Simulation summary

Crystal & Symmetry & Theory & Remark & Result & experimental value \\
\hline
orthorhombic Pu$_4$C$_2$Cl$_5$ & Immm, no. 71 & r2SCAN meta-GGA & - & maximum magnetic moment on an individual atom 4.72 μB; saturation magnetization 0.51 T; abs((N_↑ − N_↓)/(N_↑ + N_↓)) at E$_F$ 85 %; energy gain of the FM state over the most stable alternative spin configuration -20 meV per magnetic atom & - \\
TiV3 & Fm-3m & r2SCAN meta-GGA & the magnetic order is undecided & maximum magnetic moment on an individual atom 1.74 μB; saturation magnetization 0.19 T; abs((N_↑ − N_↓)/(N_↑ + N_↓)) at E$_F$ 1 % & - \\
PuNi3-type ThFe$_3$ & R$\bar{3}$m, no. 166 & r2SCAN meta-GGA & - & maximum magnetic moment on an individual atom 2.75 μB; saturation magnetization 1.16 T; energy gain of the FM state over the most stable alternative spin configuration 29 meV per magnetic atom & saturation moment per atom 1.03 μB (PuNi3 type, 0 K) \\
La2FeRhSi2 & P-4m2 & r2SCAN meta-GGA & - & maximum magnetic moment on an individual atom 2.31 μB; saturation magnetization 0.00 T; abs((N_↑ − N_↓)/(N_↑ + N_↓)) at E$_F$ 0.00 %; energy gain of the FM state over the most stable alternative spin configuration -21 meV per magnetic atom & - \\
rhombohedral Sc$_3$S$_2$ & R$\bar{3}$m, no. 166 & r2SCAN meta-GGA & - & maximum magnetic moment on an individual atom 0.24 μB; saturation magnetization 0.10 T; abs((N_↑ − N_↓)/(N_↑ + N_↓)) at E$_F$ 37 %; energy gain of the FM state over the most stable alternative spin configuration 6 meV per magnetic atom & - \\
tetragonal CeIrAl$_4$Si$_2$ & P4/mmm, no. 123 & r2SCAN meta-GGA & the magnetic order is undecided & maximum magnetic moment on an individual atom 0.93 μB; saturation magnetization 0.00 T; abs((N_↑ − N_↓)/(N_↑ + N_↓)) at E$_F$ 0.00 %; energy gain of the FM state over the most stable alternative spin configuration -1 meV per magnetic atom & ordered moment 1.41 μB (tetragonal KCu4S3 type, for Ce, 3.2 K, neutron powder diffraction) \\
monoclinic LaMo$_5$O$_8$ & P2$_1$/c, no. 14 & GGA-PBEsol & the magnetic order is undecided & maximum magnetic moment on an individual atom 0.20 μB; saturation magnetization 0.00 T; abs((N_↑ − N_↓)/(N_↑ + N_↓)) at E$_F$ 0.00 %; energy gain of the FM state over the most stable alternative spin configuration -2 meV per magnetic atom & - \\
C15 ZrV$_2$ & - & r2SCAN meta-GGA & the magnetic order is undecided & maximum magnetic moment on an individual atom 1.19 μB; saturation magnetization 0.00 T; abs((N_↑ − N_↓)/(N_↑ + N_↓)) at E$_F$ 0.00 %; energy gain of the FM state over the most stable alternative spin configuration -17 meV per magnetic atom & - \\
monoclinic NaMn$_3$(CO$_3$)$_4$ & C2, no. 5 & r²SCAN+U & - & maximum magnetic moment on an individual atom 4.05 μB; saturation magnetization 0.76 T; abs((N_↑ − N_↓)/(N_↑ + N_↓)) at E$_F$ 100 %; energy gain of the FM state over the most stable alternative spin configuration 7 meV per magnetic atom & - \\
6H-perovskite Ba$_3$NiIr$_2$O$_9$ & - & r2SCAN meta-GGA & - & maximum magnetic moment on an individual atom 1.73 μB; saturation magnetization 0.34 T; abs((N_↑ − N_↓)/(N_↑ + N_↓)) at E$_F$ 100 %; energy gain of the FM state over the most stable alternative spin configuration 17 meV per magnetic atom & - \\
κ-Co$_3$AlC & Pm$\bar{3}$m, no. 221 & r2SCAN meta-GGA & - & maximum magnetic moment on an individual atom 0.99 μB; saturation magnetization 0.65 T; abs((N_↑ − N_↓)/(N_↑ + N_↓)) at E$_F$ 5 %; energy gain of the FM state over the most stable alternative spin configuration 19 meV per magnetic atom & - \\
hexagonal K$_2$MnF$_6$ & - & HSE06 hybrid DFT & the magnetic order is undecided & maximum magnetic moment on an individual atom 2.52 μB; saturation magnetization 0.26 T; energy gain of the FM state over the most stable alternative spin configuration 0.0 meV per magnetic atom & - \\
hexagonal CrIr$_3$ & P$\bar{6}$m2, no. 187 & r2SCAN meta-GGA & - & maximum magnetic moment on an individual atom 2.13 μB; saturation magnetization 0.00 T; abs((N_↑ − N_↓)/(N_↑ + N_↓)) at E$_F$ 0.00 %; energy gain of the FM state over the most stable alternative spin configuration -123 meV per magnetic atom & - \\
ErFe4Ge2 & Pnnm & r2SCAN meta-GGA & 4f moments left out & maximum magnetic moment on an individual atom 2.68 μB; saturation magnetization 1.09 T; abs((N_↑ − N_↓)/(N_↑ + N_↓)) at E$_F$ 14 %; energy gain of the FM state over the most stable alternative spin configuration 19 meV per magnetic atom & - \\
monoclinic Sr$_2$GaIrO$_6$ & C2/m, no. 12 & r2SCAN meta-GGA & the magnetic order is undecided & maximum magnetic moment on an individual atom 0.76 μB; saturation magnetization 0.00 T; abs((N_↑ − N_↓)/(N_↑ + N_↓)) at E$_F$ 0.00 %; energy gain of the FM state over the most stable alternative spin configuration -1 meV per magnetic atom & - \\
BaSrCoN2 & C2/m & r2SCAN meta-GGA & - & maximum magnetic moment on an individual atom 1.62 μB; saturation magnetization 0.00 T; energy gain of the FM state over the most stable alternative spin configuration -143 meV per magnetic atom & - \\